Computed values

With EAM (force field), we obtain for Co$_{2}$Cu in P$\bar{3}$m1 a single-crystal elastic constant C44 of 51.01 GPa, an isotropic Poisson ratio (VRH) of 0.322, a longitudinal sound velocity v$_{l}$ (polycrystalline) of 5.124 km s⁻¹, a polycrystalline shear wave velocity of 2.624 km s⁻¹ and a Debye temperature from elastic constants of 389.4 K.
With PBE, we obtain for HfZr$_{2}$SnO$_{8}$ in P$\bar{4}$m2 a lowest zone-center optical phonon frequency (negative if imaginary) of -58.56 cm^-1.
With PET-MAD-S 1.6 (machine-learned potential), we obtain for Hg$_{6}$STe$_{5}$ in P$\bar{4}$m2 an incompressibility of 41 GPa.
With PBE, we obtain for aluminum arsenide (AlAs) (+1.5% shear strain between [001] and [110]) (remark: doubtful) an effective mass of electrons of 0.32 m0. In experiments on unstrained AlAs (zincblende, F-43m), the electron mass is 0.35 m_e (X minimum).
With r2SCAN, we obtain for Cs$_{6}$CuAgO$_{2}$ in P$\bar{6}$m2 an a of 8.033 Å, a unit-cell edge length c of 7.183 Å, a density of 4.140 g/cm^3, a mean NN distance of 3.064 Å, a minimum distance from O to its nearest neighbors of 2.826 Å and a maximum distance from O to its first-shell neighbors of 2.826 Å.
Calculations on Rh2O3(II)-type gallium(III) oxide (+1.2% biaxial strain in the (001) plane) with PBEsol yield a calculated lowest direct band-gap energy E$_{dir}$ of 2.355 eV. Experiment gives unstrained Ga2O3 (β, monoclinic, C2/m) a smallest direct gap of 4.76 eV.
With WC, we obtain for SnGeTe2 in C2/m (R-3m order) (remark: doubtful: it includes the strain energy of another functional's geometry) a ΔE relative to the C2 configuration of -5.852 meV/atom.
Calculations on CuIn2Al3O8 in Cm (+0.8% biaxial strain in the (001) plane) with PBE yield an atomic volume of 11.5 Å3/atom.
Calculations on La2TiCoS6 in Fm-3m with PBE yield a calculated bandgap energy of 0.00 eV.
Calculations on Mn$_{3}$Pt in P$\bar{4}$m2 (-2.25% biaxial strain in the (001) plane) with PBEsol yield a strain along the (001) plane normal of 1.860 %.
With MACE-MPA-0 (machine-learned potential), we obtain for CaPbSn$_{2}$O$_{6}$ in I$\bar{4}$2m a lowest zone-center optical phonon frequency (negative if imaginary) of -135.0 cm^-1.
Calculations on Li$_{2}$RhPtGa$_{4}$ in R$\bar{3}$m (+2% biaxial strain in the (0001) plane) with optB88-vdW yield a density of states within about 0.2 eV of the Fermi energy of 0.317 states/eV per atom.
Calculations on K$_{3}$Mn$_{2}$CoF$_{9}$ in P$\bar{1}$ with PBE+U yield a heat of formation of -2.89 eV/atom.
Calculations on Ti3W3Ru7 in R3m (-2.4% biaxial strain in the (0001) plane) with PET-OMat-S (machine-learned potential) yield a ΔE vs. the undeformed cell of 18.63 meV/atom and a half-trace of the in-plane stress tensor (compression negative) of -8.825 GPa.
Calculations on full-Heusler VFe$_{2}$Al (-4.5% uniaxial strain along [001]) with LDA (remark: without LO-TO splitting) yield a highest phonon wavenumber at q = 0 (without LO–TO splitting) of 441 cm^-1.
With SevenNet-0 (machine-learned potential), we obtain for Zr$_{2}$NS in P4/mmm a single-crystal elastic constant C44 of 31.44 GPa, an isotropic Poisson ratio (VRH) of 0.377, a longitudinal sound velocity v$_{l}$ (polycrystalline) of 6.379 km s⁻¹, a polycrystalline shear wave velocity of 2.839 km s⁻¹ and a Debye temperature from elastic constants of 387.8 K.
With r2SCAN, we obtain for an ultrathin sheet of Bi$_{2}$Te$_{2}$Se (+0.75% biaxial strain in its plane) an EA of 4.67 eV.
Calculations on ScNi$_{2}$Si$_{2}$ in I4/mmm (on the lattice of LaNi2Si2) with r2SCAN yield a density of states within about 0.2 eV of the Fermi energy of 0.612 states/eV per atom.
Calculations on NiAuSn6Bi2 in C2 (-1.5% biaxial strain in the (010) plane) with PBEsol yield a density of states within about 0.2 eV of the Fermi energy of 0.451 states/eV per atom and a half-trace of the in-plane stress tensor (compression negative) of -1.821 GPa.
With LDA, we obtain for magnesium sulphide (MgS) in P6$_{3}$mc (-2% biaxial strain in the (0001) plane) an atomic volume of 21.9 Å3/atom. Measurements on unstrained MgS (Fm-3m) find a volume of 17.61 Å³/atom (diffraction).
Calculations on Li$_{2}$Ag$_{2}$Sn$_{2}$Sb$_{3}$As in Fmm2 (-0.8% biaxial strain in the (100) plane) with PET-OMat-S (machine-learned potential) yield an atomic volume of 27.0 Å3/atom.
Calculations on PbGeSi$_{4}$N$_{8}$ in F$\bar{4}$3m with GLLB-SC yield an effective mass of electrons of 0.22 m0.
Calculations on CdHgSSe in P3m1 (+1% biaxial strain in the (0001) plane) with MACE-MPA-0 (machine-learned potential) yield a lowest zone-center optical phonon frequency (negative if imaginary) of 30.99 cm^-1.
Calculations on Pt$_{4}$S$_{4}$Se$_{3}$Te in P3m1 with PBE+D3(BJ) yield an atomic volume of 19.4 Å3/atom.